DFT results

| compound | symmetry | system | method | remark | result | experimental value |
|---|---|---|---|---|---|---|
| C8H12O4 | No. 2 | under an applied pressure of 6 GPa | rVV10 | - | softest optical mode frequency at q = 0 (negative if unstable) 102.9 cm⁻¹ | - |
| ordered Ge0.5Si0.5O2 | No. 113 | +0.8% biaxial strain parallel to (100) | GGA-PBEsol | - | softest optical mode frequency at q = 0 (negative if unstable) 190.2 cm⁻¹; mean high-frequency relative permittivity 3.932; mean long-wavelength refractive index 1.983 | - |
| La6 O12 U1 | No. 148 | +1.5% biaxial strain parallel to (0001) | GGA-PBEsol | - | softest optical mode frequency at q = 0 (negative if unstable) 85.17 cm⁻¹; mean high-frequency relative permittivity 4.679; mean long-wavelength refractive index 2.163; birefringence n∥ − n⊥ relative to the optic axis -0.048 | - |
| Ag1 Pd2 Sn1 | No. 123 | - | optPBE-vdW | doubtful: it relaxed to a cell whose proportions differ from the given one's by over 8% | softest optical mode frequency at q = 0 (negative if unstable) 46.45 cm⁻¹ | - |
| La1 Nb1 O6 Sr1 Zn1 | No. 1 | - | MACE-MPA-0 (machine-learned potential) | - | softest optical mode frequency at q = 0 (negative if unstable) 40.71 cm⁻¹ | - |
| Ni3Cu5 | P4mm | - | EAM (force field) | - | softest optical mode frequency at q = 0 (negative if unstable) 130.1 cm⁻¹ | - |
| Au2 In1 Sb1 | No. 123 | - | SevenNet-l3i5 (machine-learned potential) | - | softest optical mode frequency at q = 0 (negative if unstable) 14.42 cm⁻¹ | - |
| Cl6 Li1 Na2 Ti1 | No. 164 | - | GGA-PBEsol | - | softest optical mode frequency at q = 0 (negative if unstable) -72.56 cm⁻¹ | - |
| Cu1 Sn2 V1 | No. 123 | - | PET-OMat-S (machine-learned potential) | not the ground state | softest optical mode frequency at q = 0 (negative if unstable) -46.93 cm⁻¹ | - |
| In1 P1 Pd2 Zr2 | No. 122 | - | PET-OMAD-S (machine-learned potential) | - | softest optical mode frequency at q = 0 (negative if unstable) 77.65 cm⁻¹ | - |
| In1 Li1 O2 | No. 166 | - | optPBE-vdW | - | softest optical mode frequency at q = 0 (negative if unstable) -112.8 cm⁻¹ | - |
| Al1 Ni4 U1 | No. 216 | +3% biaxial strain parallel to (001) | r²SCAN | - | softest optical mode frequency at q = 0 (negative if unstable) -53.44 cm⁻¹ | - |
| Bi9 S2 Se4 | No. 2 | - | PET-OMAD-S (machine-learned potential) | - | softest optical mode frequency at q = 0 (negative if unstable) 31.08 cm⁻¹ | - |
| TiAgAl | P63/mmc | - | optB88-vdW | - | softest optical mode frequency at q = 0 (negative if unstable) 81.07 cm⁻¹ | - |
| 3C-SiC | F-43m | +2% biaxial strain in the (111) plane | AM05 | - | softest optical mode frequency at q = 0 (negative if unstable) 748.2 cm⁻¹; mean high-frequency relative permittivity 7.154; mean long-wavelength refractive index 2.675; birefringence n∥ − n⊥ relative to the optic axis -0.035 | unstrained SiC (3C, F-43m): electronic permittivity = 6.52, refractive index = 2.7 (at 500 nm); unstrained SiC (6-layer polytype, P63mc): size of the birefringence = 0.043 (at 589 nm, Thibault's sodium-light value) |
| Lu6In2N | Fm-3m | - | PET-OMat-S (machine-learned potential) | - | softest optical mode frequency at q = 0 (negative if unstable) 43.65 cm⁻¹ | - |
| Na1 O4 Tl1 Zn3 | No. 8 | - | MACE-MPA-0 (machine-learned potential) | - | softest optical mode frequency at q = 0 (negative if unstable) 42.47 cm⁻¹ | - |
| Co1 Pd3 Pt2 | No. 155 | - | SevenNet-0 (machine-learned potential) | - | softest optical mode frequency at q = 0 (negative if unstable) 66.54 cm⁻¹ | - |
| Pb1 V1 | No. 198 | - | HSE | - | softest optical mode frequency at q = 0 (negative if unstable) 42.85 cm⁻¹ | - |
| C7H9N | C2/c | at 6 GPa | rVV10 | - | softest optical mode frequency at q = 0 (negative if unstable) 56.57 cm⁻¹ | - |
| Br2 O6 Sr1 | No. 15 | - | GGA-PBEsol | - | softest optical mode frequency at q = 0 (negative if unstable) 62.77 cm⁻¹; mean high-frequency relative permittivity 3.208; mean long-wavelength refractive index 1.791 | - |
| Sr2CaSnO | P4/mmm | - | MACE-MPA-0+D3(BJ) (machine-learned potential) | - | softest optical mode frequency at q = 0 (negative if unstable) 86.72 cm⁻¹ | - |
| Cd6 Zn1 | No. 148 | - | HSE12s | - | softest optical mode frequency at q = 0 (negative if unstable) 40.97 cm⁻¹ | - |
| Al1 Au1 Cu2 | No. 123 | - | GGA-PBEsol | - | softest optical mode frequency at q = 0 (negative if unstable) 132.7 cm⁻¹ | - |